Simulation summary

At the hybrid DFT (HSE06) level, Mn2S2TeSe (space group Pm) (1 + 1 superlattice) shows a theoretical E<sub>g</sub> of 0.00 eV.

At the revPBE+D3(BJ) level, Ge2 S4 Se3 Sn2 Te1 (space group P3m1) ((2+2) SL) shows an electronic density of states near the Fermi level (within about 0.4 eV) of 0.244 states/eV per atom.

At the TPSS level, Al2 Co1 Ir1 (space group P4/mmm) (remark: doubtful) shows a highest spin moment of any atom of 0.387 Bohr magnetons.

According to DFT (PBE), Al1 Ga1 N1 P1 (space group Pm) ((1+1) SL) has an average Ga nearest-neighbor distance of 2.068 Å and an average Al nearest-neighbor distance of 1.963 Å.

According to SevenNet-l3i5 (machine-learned potential), Cu2 Ge1 Si1 Y1 (space group I4mm) has a volume per atom of 16.4 Å3/atom.

At the DFT (PBE) level, Ag1 Bi2 Cs4 Li1 (space group Amm2) ((2+2) SL) shows a hole effective mass m<sub>h</sub>* harmonically averaged over directions of 3.437 m0.

According to DFT (r2SCAN), Al6 Au1 Sn1 (space group P4/mmm) ((1+1) SL) has a volume per atom of 17.3 Å3/atom.

According to DFT (PBEsol), Li2 S6 Sb1 Ta1 (space group R3) ((2+2) SL) (remark: doubtful: the gap is so narrow that the bands may be crossed or inverted) has a theoretical E<sub>g</sub> of 0.08 eV.

According to LDA (VWN), an isolated sheet of WS<sub>2</sub> (tungsten disulfide) (bilayer, 180° twist, S on top of S) has a theoretical E<sub>g</sub> of 1.60 eV.

According to GW (G0W0@PBE), vacancy-ordered double perovskite rubidium hexachlorostannate (space group Fm-3m) has a theoretical E<sub>g</sub> of 5.01 eV. In the lab, it shows an optical gap of 4.42 eV (powder, diffuse reflectance).

According to DFT (PBEsol), Mo1 Ta1 Ti1 (space group Imma) has a theoretical E<sub>g</sub> of 0.00 eV.

At the DFT (PBE) level, TaNbN2 (space group P-6m2) shows a volume per atom of 10.9 Å3/atom.

At the DFT (PBE) level, Co1 Pt1 Si2 (space group P4mm) (remark: doubtful) shows an electronic density of states near the Fermi level (within about 0.4 eV) of 0.485 states/eV per atom.

At the optB86b-vdW level, a sheet of WSTe (two layers, parallel, S over W) (remark: doubtful: the gap is so narrow that the bands may be crossed or inverted) shows a theoretical E<sub>g</sub>^dir of 0.461 eV.

At the rev-vdW-DF2 level, an isolated sheet of CoO<sub>2</sub> (cobalt dioxide) (bilayer, parallel stacking, O over Co) shows an electronic density of states near the Fermi level (within about 0.2 eV) of 0.820 states/eV per atom, an electron spin polarization in an energy window around E<sub>F</sub> of -62.53 %, a highest spin moment of any atom of 0.690 Bohr magnetons and a bilayer binding energy of 0.298 J m-2.

At the DFT (PBEsol) level, Co1 Fe2 N1 Rh1 (space group P4/mmm) ((1+1) SL) (remark: doubtful: it includes the strain energy of another functional's geometry) shows a formation enthalpy of -0.03 eV per atom.

At the RPBE level, L10 PtFe shows an electronic density of states near the Fermi level (within about 0.4 eV) of 0.723 states/eV per atom, an electron spin polarization in an energy window around E<sub>F</sub> of -42.22 % and a highest spin moment of any atom of 2.954 Bohr magnetons. In the lab, it shows an ordered moment of 2.8 μB (for Fe, by neutron diffraction, on a bulk sample).

According to DFT (PBEsol), ZnCdSeTe (space group P-4m2) (2 + 2 superlattice) has a mass density of 5.732 g/cm³, a mean NN distance of 2.578 Å, a cell parameter a of 4.277 Å, a cell parameter along the c axis of 12.18 Å, an avg. distance from Cd to its 4 NNs of 2.700 Å and an avg. distance from Zn to its 4 NNs of 2.556 Å.

At the hybrid DFT (HSE06) level, an isolated sheet of CdI<sub>2</sub> (cadmium iodide) (two monolayers stacked with a 180° twist, iodine above deeper-lying iodine) shows a valence band maximum below the vacuum level of 7.15 eV.

According to HSE06@PBE, an isolated sheet of Ga1 In1 Te2 (2L, parallel orientation, Te eclipsing Te) has a theoretical E<sub>g</sub> of 1.61 eV.

At the DFT (PBE) level, Ga1 N6 Sc4 Y1 (space group P2/m) ((1+1) SL) shows a volume per atom of 11.8 Å3/atom.

At the DFT (PBE) level, Ge1 Ru2 Si1 (space group P2<sub>1</sub>) shows an avg. distance from Ru to its 13 NNs of 2.756 Å.

At the EAM (force field) level, Co2Pt2CuNi (space group Pmn21) (2 + 2 superlattice) shows a modulus of rigidity (Hill average) of 54.32 GPa and a VRH Young's modulus of 149.2 GPa.

According to DFT (PBEsol), As1 Cr1 Ni1 (space group Pmm2) has an electronic density of states near the Fermi level (within about 0.4 eV) of 0.925 states/eV per atom, an electron spin polarization in an energy window around E<sub>F</sub> of 9.29 % and a highest spin moment of any atom of 2.462 Bohr magnetons. As measured, As1 Cr1 Ni1 (P-62m) has an ordered moment of 1.25 μB (powder, for Cr, neutron diffraction).